Calculated properties

| Crystal | Symmetry | System | lab value | Theory | Remark | Result |
|---|---|---|---|---|---|---|
| rhombohedral GdOPZn | R-3m | (11-20) face, 7.8-Å-thick slab | - | DFT-r2SCAN | - | maximum site-projected spin moment 6.899 μB |
| monoclinic potassium tetrafluoromanganate(III) | P2_1/c | - | ordered moment = 2.83 μB (for Mn, 1.5 K, neutron powder diffraction) | DFT-r2SCAN | - | maximum site-projected spin moment 3.416 μB |
| AmOCl | P4/nmm | - | - | OFR2 | - | maximum site-projected spin moment 5.991 μB |
| triclinic Ca5Ir2O12Sr | P1 | - | - | sX-LDA | - | maximum site-projected spin moment 1.909 μB |
| rhombohedral Cd2HfO6Sn | R3 | substitutional Bi impurity at the Sn site, site fraction 1/4 | - | r2SCAN+rVV10 | - | maximum site-projected spin moment 0.148 μB |
| rhombohedral CoO6RuSr3 | R-3c | - | - | DFT-r2SCAN | - | maximum site-projected spin moment 2.632 μB |
| Cs2MoOF5 | I4mm | (100) surface, 9.7 Å film | - | HSEsol | - | maximum site-projected spin moment 0.528 μB |
| monoclinic Ag2Cr2MnS6 | C2/m | (0 1 0) face, 15.4-Å-thick slab | - | DFT-PBEsol | - | maximum site-projected spin moment 3.017 μB |
| trigonal BaK2MnO8V2 | P-3m1 | - | - | DFT-PBEsol | - | maximum site-projected spin moment 4.128 μB |
| MnTe2 | P-3m1 | - | MnTe2 (cubic, Pa-3): ordered moment = 5 μB (for Mn, 4.2 K) | HSEsol | - | maximum site-projected spin moment 4.086 μB |
| rhombohedral FeLa2O6Pd | R-3 | (11-20) face, 8.5-Å-thick slab | - | DFT-r2SCAN | not the ground state | maximum site-projected spin moment 3.319 μB |
| tetragonal K4O5Rh | I4 | - | - | DFT-r2SCAN | - | maximum site-projected spin moment 1.257 μB |
| Mn2NiO8 | P-3 | - | - | LDA+U | - | maximum site-projected spin moment 1.658 μB |
| tetragonal rubidium tetrachlorochromate(II) | I4/mmm | - | ordered moment = 3.8 μB (K2NiF4 type, for Cr, 4.3 K, neutron scattering) | DFT-HSE06 | - | maximum site-projected spin moment 3.638 μB |
| M-type gadolinium tantalate | C2/c | - | - | DFT-r2SCAN | - | maximum site-projected spin moment 6.751 μB |
| trigonal CoCs2FS2 | P-3m1 | neutral F self-interstitial, supercell size: 24 atoms | - | DFT-r2SCAN | - | maximum site-projected spin moment 0.103 μB |
| tetragonal AgAs5Ba8 | I-4 | substitutional Ge impurity at the As site (site 1 of 2), dopant: Ge, 10% | - | B1WC | doubtful: differences from other cells or methods may come from unequal k-meshes, smearings or other settings | maximum site-projected spin moment 0.229 μB |
| rhombohedral B2CrGaO6 | R-3 | - | - | DFT-PBEsol | - | maximum site-projected spin moment 2.804 μB |
| wolframite-type FeVO4 | P2/c | - | FeVO4 (P-1): ordered moment = 4.51 μB (for Fe, the largest of three sites, along the ellipse's major axis, at 2 K, by neutron diffraction) | TASK | not the ground state | maximum site-projected spin moment 4.176 μB |
| LaVO3 | - | (100) film, about 8 Å thick, with S for the outermost O | - | DFT-HSE06 | - | maximum site-projected spin moment 1.599 μB |
| tetragonal F6MoV | P4/mmm | - | - | DFT-HSE06 | - | maximum site-projected spin moment 2.569 μB |
| monoclinic manganese carbonate | P2/c | - | MnCO3 (calcite, R-3c): ordered moment = 5 μB (for Mn) | r2SCAN+rVV10 | not the ground state | maximum site-projected spin moment 4.416 μB |
| rhombohedral C2CdCoO6 | R-3 | - | - | AK13 | - | maximum site-projected spin moment 2.719 μB |
| triclinic Ba2LaO6Ru | P-1 | substitutional Lu impurity at the Ba site, site fraction 1/6 | - | DFT-r2SCAN | not the ground state; doubtful: differences from other cells or methods may come from unequal k-meshes, smearings or other settings | maximum site-projected spin moment 1.655 μB |
| monoclinic AgBr3Mn | C2/m | (1 1 0) face, 11.5-Å-thick slab | - | DFT-r2SCAN | doubtful: the result may have an error that comes from the set-up or the analysis | maximum site-projected spin moment 4.609 μB |
| monoclinic CaO5V2 | P2_1/m | - | - | r2SCAN+rVV10 | - | maximum site-projected spin moment 0.765 μB |
| cubic FeGa12Y4 | Im-3m | - | - | GAM | - | maximum site-projected spin moment 2.259 μB |
| cubic InTi3 | Fm-3m | (1 1 0) face, 6.9-Å-thick slab | - | DFT-r2SCAN | doubtful: the cell's symmetry or starting geometry may have kept it from a lower structure | maximum site-projected spin moment 1.488 μB |
| orthorhombic MgO3V | Cmcm | - | - | r2SCAN+rVV10 | - | maximum site-projected spin moment 0.788 μB |
| tetragonal Br4CoCu2 | I-42m | (1 0 1) face, 9.9-Å-thick slab | - | DFT-PBEsol | - | maximum site-projected spin moment 2.237 μB |
| monoclinic O4TiV | P2_1/m | (0 1 0) face, 5.5-Å-thick slab | - | PBEsol+SOC | - | maximum site-projected spin moment 0.939 μB; magnitude of the largest atomic orbital magnetic moment 0.016 μB |
| monoclinic In2O7V2 | C2/m | (1 1 0) face, 5.1-Å-thick slab | - | DFT-PBEsol | - | maximum site-projected spin moment 0.000 μB |